Simulation summary

Formula, Space group, Case, Method, Remark, Result, expt.
AgMnF₃, "Pm3̄m, no. 221", -, GGA-PBE, not the ground state, largest local magnetic moment (spin contribution) 3.943 μB, -
VMoSSe₃, "P3m1, no. 156", -, LDA, -, largest local magnetic moment (spin contribution) 0.136 μB, -
Gd₄CuSn₈, "Pmm2, no. 25", -, PBE+U, -, largest local magnetic moment (spin contribution) 6.940 μB, -
CaMnO3, Pm-3m, at 2.5 GPa, GGA-PBE, -, largest local magnetic moment (spin contribution) 2.622 μB, CaMnO3 (Pnma) at ambient pressure: ordered moment 2.6 μB (for Mn)
CsVBr3, P63/mmc, "+4.5% biaxial strain in the (10-10) plane, other dimensions held", GGA-PBE, not the ground state, largest local magnetic moment (spin contribution) 3.176 μB, "unstrained CsVBr3 (P63/mmc): ordered moment 1.87 μB (for V, at a low temperature, by neutron scattering)"
Li₂Cr₃SeO₈, "R3̄m, no. 166", on the lattice of Li2Cr3TeO8, GGA-PBEsol, -, largest local magnetic moment (spin contribution) 2.625 μB, -
LiScCoF₆, "P4₂nm, no. 102", -, r²SCAN, -, largest local magnetic moment (spin contribution) 2.770 μB, -
MnZnO3, R32, -, GGA-PBEsol, -, largest local magnetic moment (spin contribution) 2.241 μB, -
AgFeZn2F7, Imma, -, PBE+U, -, largest local magnetic moment (spin contribution) 3.800 μB, -
Cu2CoF4, P4122, -, r²SCAN, -, largest local magnetic moment (spin contribution) 2.750 μB, -
titanium dibromide (TiBr₂), "Fm3̄m, no. 225", -, r2SCAN+rVV10, -, largest local magnetic moment (spin contribution) 1.676 μB, -
Na2MnGe3O9, P63/m, -, r²SCAN, -, largest local magnetic moment (spin contribution) 2.880 μB, -
TiHf₂NbO₈, "P2, no. 3", -, vdW-DF-cx, -, largest local magnetic moment (spin contribution) 0.407 μB, -
Ba4CaV5O15, P4/m, -, r²SCAN, -, largest local magnetic moment (spin contribution) 1.240 μB, -
ilmenite-type nickel(II) titanate, -, "+2.4% biaxial strain in the (0001) plane, other dimensions held", GGA-PBE, -, largest local magnetic moment (spin contribution) 1.543 μB; E(ε) − E(0) 15.77 meV per atom; mean biaxial stress (tension positive) 10.11 GPa, "unstrained NiTiO3 (trigonal, R-3): ordered moment 2.2 μB (for Ni, 4.2 K)"
Bi₂FeAlO₆, "R3, no. 146", +2.4% uniaxial strain along [1-100], SCAN, not the ground state, largest local magnetic moment (spin contribution) 4.094 μB, -
ZrCo₂P₁₂, "C2/c, no. 15", -, GGA-PBE, -, largest local magnetic moment (spin contribution) 0.000 μB, -
SrCa₂Cr₂O₇, "Cmcm, no. 63", -, PBE+U, -, largest local magnetic moment (spin contribution) 2.040 μB, -
Ag₂MnFeO₃, "P2₁2₁2₁, no. 19", -, r²SCAN, -, largest local magnetic moment (spin contribution) 4.420 μB, -
MgFeF₄, "Cmmm, no. 65", -, B3LYP, -, largest local magnetic moment (spin contribution) 3.732 μB, -
Na₂ScMnF₇, "Ima2, no. 46", -, r²SCAN, -, largest local magnetic moment (spin contribution) 4.610 μB, -
Sr2RuNbO6, I4/m, -, HSE, -, largest local magnetic moment (spin contribution) 0.623 μB, -
RbMnH₃, "Pm3̄m, no. 221", -, PW91, -, largest local magnetic moment (spin contribution) 4.087 μB, -
Ti₃VO₈, "C2/m, no. 12", +0.75% biaxial strain in the (100) plane, GGA-PBEsol, -, largest local magnetic moment (spin contribution) 0.673 μB; E(ε) − E(0) 1.119 meV per atom; mean biaxial stress (tension positive) 2.384 GPa, -
EuPd₂Al₃, "P6/mmm, no. 191", -, PBE+U, -, largest local magnetic moment (spin contribution) 6.740 μB, -
LaCrO3, R-3c, -, GGA-PBE, -, largest local magnetic moment (spin contribution) 2.755 μB, "LaCrO3 (Pnma): ordered moment 2.8 μB (powder, for Cr, neutron diffraction)"
KFeBr4, P4/mmm, -, GGA-PBEsol, -, largest local magnetic moment (spin contribution) 3.498 μB, -
Eu2AgGe3, Fddd, -, PBE+U, -, largest local magnetic moment (spin contribution) 6.750 μB, -
Ge₂VSbS₅, "P3m1, no. 156", -, HSEsol, -, largest local magnetic moment (spin contribution) 1.839 μB, -
Li2MgMn3O8, R-3m, +1.2% uniaxial strain along [0001], r²SCAN, -, largest local magnetic moment (spin contribution) 2.867 μB, "unstrained Li2MgMn3O8 (cation-ordered cubic spinel, P4332): ordered moment 3 μB (powder, for Mn, 1.8 K, SQUID magnetisation isotherm up to 7 T)"
InBi2FeO6, R3, -, GGA-PBEsol, -, largest local magnetic moment (spin contribution) 3.920 μB, -
ScAu₂CrO₄, "P3̄m1, no. 164", -, GGA-PBE, -, largest local magnetic moment (spin contribution) 2.886 μB, -